With r2SCAN+rVV10, we obtain for L12 Ni3In (+2% uniaxial strain along [110], other dimensions held) a density of states within about 0.2 eV of the Fermi energy of 0.692 states/eV per atom, an average vF of 2.935 10⁵ m/s, a spin polarization ratio near the Fermi energy of -63.72 %, a maximum atom-resolved spin moment of 0.364 μ_B, a strain-induced change in total energy of 4.577 meV atom⁻¹ and a longitudinal stress in uniaxial tension (+) or compression (−) of 5.641 GPa.
With PET-OMAD-S (machine-learned potential), we obtain for GaAl2PN2 in P3m1 (remark: without LO-TO splitting) a highest-frequency Γ mode without LO–TO splitting of 659 cm-1.
With PET-OMAD-S (machine-learned potential), we obtain for tetragonal MgAg2Cu intermetallic in I4/mmm (-2.4% biaxial strain in the (110) plane) a strain-induced change in total energy of 8.939 meV atom⁻¹ and a ⟨σ∥⟩ (tension positive) of -3.857 GPa.
With r2SCAN+D3(BJ), we obtain for triclinic I8BrCl3 in P1 (-2.25% biaxial strain in the (100) plane) an a of 7.342 Å, a cell parameter along the b axis of 7.138 Å, a c of 9.372 Å, a density of 4.223 g cm⁻³, an average nearest-neighbor distance of 2.661 Å and a minimum distance from I to its nearest neighbors of 2.405 Å.
Calculations on hexagonal BaMg2Ag3 intermetallic in P6/mmm with HSE06 yield a density of states within about 0.4 eV of the Fermi energy of 0.440 states/eV per atom and a largest normal-mode wavenumber at the simulation cell's Brillouin-zone center of 231.0 cm-1.
With PET-MAD-S 1.6 (machine-learned potential), we obtain for RbSrH2F in P4/mmm a C44 of 12.23 GPa, a Poisson's ratio (Hill) of 0.225, a longitudinal sound velocity vl (polycrystalline) of 4.066 km s⁻¹, a vt (polycrystal) of 2.422 km s⁻¹ and an elastic Debye temperature θD of 286.1 K.
Calculations on triclinic Cd2SiGePSbAs2 in P1 with LDA yield an average electron effective mass of 0.04 m0.
With PBEsol, we obtain for Ca2SiGeO6 in Fm-3m (remark: doubtful: the cell and its end members may not have kept one structure) a formation energy referenced to the Pm-3m phases of CaSiO3 and CaGeO3 of 1.785 meV atom⁻¹.
With HSE06, we obtain for chalcopyrite ZnSnAs2 in I-42d (+0.5% biaxial strain in the (001) plane) an a of 5.914 Å, a c of 11.73 Å, a density of 5.405 g cm⁻³, an average nearest-neighbor distance of 2.523 Å, a minimum distance from Sn to its nearest neighbors of 2.621 Å and a longest Sn–X distance (X = first-shell neighbor) of 2.621 Å. Measurements on unstrained ZnSnAs2 (chalcopyrite, I-42d) find a density of 5.53 g/cm³ (pycnometric). Measurements on unstrained ZnSnAs2 (tetragonal, I-42d) find a = 5.852, c = 11.705 Å.
Calculations on tetragonal Ta2W2Mo intermetallic in I4mm (+3% uniaxial strain along [100]) with HSE06 yield a density of states within about 0.2 eV of the Fermi energy of 0.452 states/eV per atom, a strain-induced change in total energy of 14.87 meV atom⁻¹ and a longitudinal stress in uniaxial tension (+) or compression (−) of 9.293 GPa.
Calculations on trigonal Sr2Ni3 intermetallic in P-3m1 with RPA@r2SCAN yield a formation energy per atom of -0.02 eV per atom.
Calculations on tetragonal lanthanum silver silicide LaAgSi in I4_1md with PBEsol yield a compression modulus of 86 GPa.
Calculations on monoclinic zirconium platinum germanide ZrPt2Ge3 in Pm with PET-OMat-S (machine-learned potential) (remark: doubtful: it relaxed to a cell whose proportions differ from the given one's by over 8%) yield a formation energy per atom of -0.38 eV per atom.
Calculations on Rb2CsRhF6 in Fm-3m with r2SCAN yield a V/N of 20.8 Å3/atom.
With HSE06, we obtain for tetragonal Mg4LaGa3 intermetallic in P4/mmm a formation energy per atom of -0.37 eV per atom.
With HSE06, we obtain for tetragonal Nb2TaMo3 intermetallic in P4mm a calculated band-gap energy of 0.00 eV.
With r2SCAN, we obtain for Ta2VSi2 in P4/mbm a room-temperature resistivity of 52.1 μΩ·cm.
Calculations on AlPGeS in P3m1 (on the lattice of AlPSiS) with HSE06+D3 yield a min. optical phonon freq. at Γ (imag. as negative) of 81.28 cm-1.
With PBEsol, we obtain for Pb2SiC3 in P3m1 a density of states within about 0.4 eV of the Fermi energy of 0.156 states/eV per atom and a largest normal-mode wavenumber at the simulation cell's Brillouin-zone center of 882.2 cm-1.
Calculations on B3N2Sb in P3m1 with r2SCAN yield a density of 4.903 g cm⁻³, an average nearest-neighbor distance of 1.695 Å, an a of 2.706 Å, a c of 9.729 Å and a mean distance d_avg of the 4 nearest atoms from the Sb site of 2.627 Å.
Calculations on TlSiP in R3m with r2SCAN yield a formation energy per atom of 0.16 eV per atom.
With PBEsol, we obtain for Ca2AuAs in Fm-3m a V/N of 22.9 Å3/atom.
With vdW-DF2, we obtain for hexagonal ZrSiC2 in P6_3mc a formation energy per atom of -0.11 eV per atom.
With PET-MAD-S 1.6 (machine-learned potential), we obtain for orthorhombic Ta4Pt intermetallic in Fmmm a V/N of 17.3 Å3/atom.
Calculations on trigonal SrTbZn2Ga2 intermetallic in P-3m1 with PET-OMat-S (machine-learned potential) (remark: without LO-TO splitting) yield a highest-frequency Γ mode without LO–TO splitting of 189 cm-1.
With LDA, we obtain for monoclinic palladium selenite (PdSeO3) in P2_1/m (-0.8% biaxial strain in the (001) plane) a V/N of 14.0 Å3/atom. In the lab, unstrained PdSeO3 (P21/m) shows a volume of 15.14 Å³/atom (193 K, diffraction).
With PBEsol, we obtain for rhombohedral potassium lithium arsenide K2LiAs in R3m a density of 2.221 g cm⁻³, an average nearest-neighbor distance of 3.047 Å, an a of 4.835 Å and a mean distance d_avg of the 3 nearest atoms from the As site of 2.791 Å.
Calculations on hexagonal rubidium silver sulfide RbAgS in P-6m2 with MACE-MPA-0 (machine-learned potential) (remark: without LO-TO splitting) yield a highest-frequency Γ mode without LO–TO splitting of 167 cm-1.
With PBEsol, we obtain for tetragonal magnesium strontium zinc oxide MgSrZn2O4 in I-42m a min. optical phonon freq. at Γ (imag. as negative) of 120.0 cm-1, a ⟨ε∞⟩ of 4.442 and a directionally averaged long-wavelength refractive index of 2.108.
With SevenNet-l3i5 (machine-learned potential), we obtain for hexagonal HfCuIn intermetallic in P6_3mc (remark: doubtful: it relaxed to a cell whose proportions differ from the given one's by over 8%) a V/N of 18.6 Å3/atom.
Calculations on hexagonal Ti3Ir2NiAl3 intermetallic in P-62m with PBEsol yield a compression modulus of 183 GPa.
Calculations on RbC2N2Br in C2/m (-0.75% biaxial strain in the (001) plane) with PBEsol yield a min. optical phonon freq. at Γ (imag. as negative) of -94.36 cm-1, a ⟨ε∞⟩ of 2.281 and a directionally averaged long-wavelength refractive index of 1.510.